Formula & Space group & Case & Functional & Remark & Result & experimental value \\
\hline
InGa7As8 & F-43m & - & DFT-HSE06 & - & frequency of the highest optical mode at Γ calculated with the HSE06 hybrid functional, neglecting LO–TO splitting 261 cm⁻¹; IR intensity of the strongest mode (HSE06) 3002 km/mol per formula unit; summed intensity of all IR-active modes per unit volume with the HSE06 hybrid functional 8.44 km/mol per Å³; fraction of the total IR intensity in the strongest line (HSE06) 94 %; strongest IR-active phonon frequency from the HSE06 hybrid functional 261 cm⁻¹ & - \\
Pb8U3Te5O32 & P-1 & - & DFT-HSE06 & - & computed bandgap energy 3.78 eV & - \\
chrysoberyl (BeAl2O4) & - & - & DFT-r2SCAN & - & bulk modulus 236 GPa & bulk modulus = 242 GPa \\
Sc5HfN4 & C2/m & - & DFT-r2SCAN & - & lowest principal value of ρ_e-ph at 300 K from the r2SCAN functional 33.24 μΩ-cm; resistivity ratio of the least conductive to the most conductive direction at the r2SCAN level 3.00; phonon-limited resistivity at 77 K from the Ziman formula (r2SCAN) 4.15 μΩ-cm; temperature coefficient of the phonon-limited resistivity at 300 K in r2SCAN 0.447 % per K; electron transport lifetime τ_tr at 300 K (Drude model, r2SCAN) 14.8 fs; Drude plasma frequency calculated with r2SCAN 2.48 eV & - \\
wurtzite-derived Zn2PN3 & - & - & optB86b-vdW & - & formation energy -0.50 eV per atom & - \\
spinel Sn3N4 & Fd-3m & - & r2SCANh & - & atomic volume 13.0 Å³ per atom & - \\
MgGa10O16 & R3m & - & DD-r2SCANH with spin-orbit coupling & - & computed bandgap energy 5.47 eV & - \\
Hf3SnO8 & P1 & temperature: 300, grain: 20 & DFT-r2SCAN & - & lattice thermal conductivity along [001] at 300 K obtained by solving the BTE with r2SCAN force constants 5.89 W/(m·K) & - \\
LiNb3O8 & P2_1/c & - & DFT-HSE06 & - & computed bandgap energy 4.73 eV & band gap = 3.76 eV (powder, diffuse reflectance) \\
V3BO6 & Pnma & - & DFT-r2SCAN & - & density 4.56 g/cm^3; ΔE vs. competing phases -22 meV per atom; cohesive energy per atom 6.39 eV per atom & - \\
CsCuO2 & Cmcm & - & r2SCAN+U & - & r2SCAN+U BTE 4ph share of heat-carrying phonon scattering at T = 300 K 17.7 % & - \\
Ba2SrTeO6 & C2/m & - & DFT-r2SCAN & - & atomic volume 15.9 Å³ per atom & - \\
Ti5Al2C2N & R-3m & - & phonons alone in r2SCAN, at 300 K & - & electron λ_mfp (300 K, r2SCAN, any SOC correction applied) 8.7 nm; intrinsic (phonon-limited) resistivity ρ_e-ph at T = 300 K (r²SCAN plus SOC correction, if any) 28.64 μΩ-cm & - \\
(011)-oriented Hf3AlN surface & Cmcm & - & r2SCAN+rVV10 & - & work function Φ 3.84 eV & - \\
BaMnTeO6 & P312 & - & DFT-r2SCAN & without scattering by spins & κ_L along a at 300 K (BTE, r2SCAN) 9.78 W/(m·K); r2SCAN lattice thermal conductivity κ_L in the b direction at 300 K from the phonon Boltzmann equation 9.78 W/(m·K); lattice thermal conductivity along [001] at 300 K obtained by solving the BTE with r2SCAN force constants 4.84 W/(m·K); κ_L (avg., isotopically pure, 300 K, r2SCAN-BTE) 8.23 W/(m·K); lattice thermal conductivity along the most conductive direction at 300 K (BTE, r2SCAN) 9.78 W/(m·K) & - \\
Cu3TiO4 & P2/m & - & DFT-HSE06 & - & frequency of the highest optical mode at Γ calculated with the HSE06 hybrid functional, neglecting LO–TO splitting 802 cm⁻¹; HSE06 differential Raman cross section per unit volume of the most intense peak above 50 cm⁻¹ 404.7 10⁻⁹ per cm and steradian; total Raman scattering efficiency above 50 cm⁻¹ (HSE06, LO modes excluded) 1251.6 10⁻⁹ per cm and steradian; HSE06 area fraction of the strongest peak in the Raman spectrum 32 % & - \\